Calculated properties

According to PET-OMat-S (machine-learned potential), tetragonal diiron boride has a volume per atom of 9.0 A^3/atom. Experimentally, it has a volume of 9.24 Å³/atom (diffraction).
At the r²SCAN level, TiRh3 [Pm-3m] shows a volume per atom of 13.9 A^3/atom. When it is measured, the volume is 13.96 Å³/atom (diffraction).
At the SevenNet-l3i5 (machine-learned potential) level, orthorhombic dimolybdenum carbide shows a volume per atom of 12.6 A^3/atom.
At the PBEsol level, CsMgP [P4/nmm] shows a volume per atom of 28.2 A^3/atom.
According to WC, GaScO3 [R3c] has a volume per atom of 10.7 A^3/atom.
At the PET-OMAD-S (machine-learned potential) level, Mg4Ga2N [I41/amd] shows a volume per atom of 16.2 A^3/atom.
At the BEEF-vdW level, CsKAcBiTe4 [P2/m] shows a volume per atom of 43.9 A^3/atom.
According to PET-OMat-S (machine-learned potential), Zr3TiNi8 [Immm] has a volume per atom of 14.0 A^3/atom.
At the r2SCAN+rVV10 level, LaLuO2Te [I4mm] shows a volume per atom of 19.9 A^3/atom.
At the PBEsol level, MnAl3 [P42/mnm] shows a volume per atom of 15.9 A^3/atom.
According to MACE-MPA-0 (machine-learned potential), La3PdGa3Ge2 [P-62m] has a volume per atom of 22.8 A^3/atom.
According to PBEsol, TiIrCoGe [I-4m2] has a volume per atom of 13.1 A^3/atom.
According to PET-OMAD-S (machine-learned potential), La4BiAs2Te [P2/m] has a volume per atom of 31.5 A^3/atom.
According to MACE-MPA-0 (machine-learned potential), SrZnGa2 [Cmcm] has a volume per atom of 21.7 A^3/atom.
According to HSE06, Sr4ZnHg3O8 [R-3m] has a volume per atom of 20.2 A^3/atom.
At the r²SCAN level, YIrO4 [P21/c] shows a volume per atom of 12.1 A^3/atom.
At the PET-OMat-S (machine-learned potential) level, PrRuGe [P4/nmm] shows a volume per atom of 21.7 A^3/atom.
According to r2SCAN+D3(BJ), HfTaTi2Se8 [C2/m] has a volume per atom of 22.7 A^3/atom.
At the HSE06 level, Ac2SeTeH2 [P-3m1] shows a volume per atom of 23.4 A^3/atom.
According to r²SCAN, germanium ditelluride [C2/c] has a volume per atom of 38.1 A^3/atom.
According to LDA, CdAt2 [C2/m] has a volume per atom of 37.1 A^3/atom.
According to r²SCAN, AlGa4N3As2 [P1] has a volume per atom of 15.0 A^3/atom.
At the HSE06 level, TiCu5 [F-43m] shows a volume per atom of 12.9 A^3/atom.
At the r²SCAN level, IrAlO4 [Cmmm] shows a volume per atom of 9.8 A^3/atom.
According to r²SCAN, Y6MnSn2 [P-62m] has a volume per atom of 28.7 A^3/atom.
According to PBEsol, RbSrCl2Br [P4/mbm] has a volume per atom of 34.2 A^3/atom.
At the PBEsol level, SnGe3SSe3 [Pm] shows a volume per atom of 22.4 A^3/atom.
According to BEEF-vdW, Mg3PdGa [Pmmn] (remark: doubtful: it relaxed to a cell whose proportions differ from the given one's by over 8%) has a volume per atom of 19.5 A^3/atom.
At the r²SCAN level, Na5AuBr2Cl2 [C2/m] shows a volume per atom of 24.4 A^3/atom.
At the PET-MAD-S 1.6 (machine-learned potential) level, Zr2Ti4MoN7 [C2/m] shows a volume per atom of 10.4 A^3/atom.
According to rVV10, MoW3Te8 [Pm] has a volume per atom of 27.0 A^3/atom.
According to PET-OMAD-S (machine-learned potential), Pd3Au2Al [Cmmm] has a volume per atom of 15.1 A^3/atom.